AuCu3-type MgPd₃ / GGA-PBEsol / volume 14.9 A^3/atom
MgZn₃S₂Se₂ (P3m1, No. 156) / PBE+D3(BJ) / volume 21.8 A^3/atom
CdHgTe₂ (P-4m2, No. 115) / GGA-PBEsol / volume 34.2 A^3/atom
Heusler TiCo₂Sn (Fm-3m, No. 225) / GGA-PBEsol / volume 13.5 A^3/atom [experiment: volume = 14.02 Å³/atom (diffraction)]
MgZnCo2F10 (C2) / GGA-PBEsol / volume 12.1 A^3/atom
YGa₂AlN₄ (P2/m, No. 10) / r²SCAN+rVV10 / volume 10.5 A^3/atom
SnBi₂Te₄ (I-4m2, No. 119) / PET-OMAD-S (machine-learned potential) / volume 33.9 A^3/atom
MgCdZn2O4 (Pm), +3% biaxial strain in the (100) plane / GGA-PBE / volume 13.5 A^3/atom
Cd₂ZnS₂Se (P3m1, No. 156) / Stillinger-Weber (force field) / volume 24.2 A^3/atom
theta-CuGa₂, biaxial ε∥ = +4.5%, (001) plane / PET-OMat-S (machine-learned potential) / volume 16.6 A^3/atom [experiment: unstrained CuGa2 (P4/mmm): volume = 15.59 Å³/atom (diffraction)]
In₄GaP₃Sb₂ (R3m, No. 160), biaxial ε∥ = -1.5%, (0001) plane / PET-MAD-S 1.6 (machine-learned potential) / volume 27.5 A^3/atom
Ti₂TaMoSe₈ (Pmm2, No. 25), biaxial ε∥ = +2.4%, (010) plane / rev-vdW-DF2 / volume 22.3 A^3/atom